Simulation summary

Crystal	Space group	Case	Theory	Remark	Result	measured
La5SiTe4	#87	-	r²SCAN+rVV10	-	bulk modulus B 59 GPa	-
Mn2FeN3	#164	(10-10)-oriented surface	DFT-r2SCAN	-	work function φ 4.3 eV	-
Lu3Co2Si3	#63	-	DFT-r2SCAN	the magnetic order is undecided	maximum local magnetic moment 1.01 Bohr magnetons; magnetization 0.00 T; absolute value of the spin polarization at EF 0.00 %; magnetic energy difference ΔE = E_other − EFM (lowest-energy other order) -5 meV per magnetic atom	-
Ti15TeO32	Pm	-	r²SCANh	-	magnetic moment 0.0 μB per atom	-
Dy5Zr3Ir2Al2	F-43m	-	DFT-r2SCAN	-	volume per atom 24 A^3/atom	-
Ca2As2O5	#62	-	DFT-HSE06	-	calculated lowest direct bandgap 3.93 eV; calculated fundamental gap including spin–orbit effects 3.91 eV	-
WPd3	#194	(10-10)-oriented surface	DFT-r2SCAN	-	surface energy 1.7 J/m2	-
Ca2Al2O5	#53	-	DFT-r2SCAN	-	bulk modulus B 150 GPa	-
Sr2Zr10Bi2N5	#119	-	DFT-r2SCAN	-	volume per atom 20 A^3/atom	-
ScTiFe4Ge2	#123	(001)-oriented surface	DFT-r2SCAN	-	surface energy 1.1 J/m2	-
Bi8Ti16O43	#1	-	DFT-r2SCAN	-	volume per atom 12 A^3/atom	-
Li3AlP2	#64	-	DFT-r2SCAN	-	magnetic moment 0.0 μB per atom	-
Na7SrAl8O15N	#1	-	DFT-r2SCAN	-	magnetic moment 0.0 μB per atom	-
SrBeI4	#14	-	DFT-HSE06	-	calculated lowest direct bandgap 4.69 eV; calculated fundamental gap including spin–orbit effects 4.27 eV	-
Li2WO4-I	-	-	DFT-r2SCAN	-	ΔEf -2.4 eV/atom	formation enthalpy = -1604 kJ/mol, or -2.375 eV/atom (trigonal)
Ca3Ga	#62	-	DFT-r2SCAN	-	volume per atom 34 A^3/atom	-
TiNb3Re2B4	#25	-	DFT-r2SCAN	-	ΔEf -0.7 eV/atom	-
Ni7Te4	Immm	-	the RPA on formation and cohesion (on r²SCAN's orbitals)	-	formation energy in the random phase approximation 0.00 eV/atom; RPA atomization energy per atom 3.51 eV/atom	-
SnGe3	#115	(102)-oriented surface	DFT-r2SCAN	-	surface energy 0.9 J/m2	-
SrCdO2	#166	-	DFT-HSE06	-	calculated Eg 3.2 eV	-
V4C3	#65	-	DFT-r2SCAN	-	ΔEf -0.6 eV/atom	-
La4NiAl	F-43m	-	DFT-r2SCAN	-	mass per unit volume 6.21 g cm⁻³; cohesive energy 4.26 eV/atom; DOS at the Fermi level 0.959 per eV per atom	-
GaCr3Te8	P-3m1	-	r²SCAN+rVV10	-	maximum local magnetic moment 3.12 Bohr magnetons; magnetization 0.00 T; absolute value of the spin polarization at EF 0.00 %; magnetic energy difference ΔE = E_other − EFM (lowest-energy other order) -29 meV per magnetic atom	-
K3TlNbO3F3	#39	-	r²SCAN+rVV10	-	ΔEf -2.7 eV/atom	-
Co2HfSi	Pnma	-	DFT-r2SCAN	the magnetic order is undecided	maximum local magnetic moment 0.79 Bohr magnetons; magnetization 0.00 T; absolute value of the spin polarization at EF 0.00 %; magnetic energy difference ΔE = E_other − EFM (lowest-energy other order) -5 meV per magnetic atom	-
Hf5In2B8	P-6m2	-	DFT-PBEsol	-	bulk modulus B 184 GPa	-
Na5Nb8O16	#164	-	DFT-r2SCAN	-	G 55 GPa; Young modulus 137 GPa	-
Na2NbIO7	Imma	-	DFT-r2SCAN	-	mass per unit volume 4.47 g cm⁻³; decomposition energy ΔEd (compound minus competing phases) -6 meV/atom; cohesive energy 4.39 eV/atom	-
Ta7V7WPoO40	#8	-	r²SCANh	-	magnetic moment 0.0 μB per atom	-
luzonite-type In3GaAs4	#215	-	DFT-HSE06	-	calculated lowest direct bandgap 0.58 eV; calculated fundamental gap including spin–orbit effects 0.46 eV	In0.75Ga0.25As (alloy, F-43m): band gap = 0.57 eV (12 K, band-to-band photoluminescence peak); In3GaAs4 (alloy, F-43m): band gap = 0.57 eV (13 K, photoluminescence)
Bi2NiO4	#135	-	DFT-r2SCAN	-	maximum local magnetic moment 1.63 Bohr magnetons; magnetization 0.00 T; magnetic energy difference ΔE = E_other − EFM (lowest-energy other order) -12.2 meV per magnetic atom	-
LaRuSi3	#107	-	DFT (LDA)	-	magnetic moment 0.0 μB per atom	-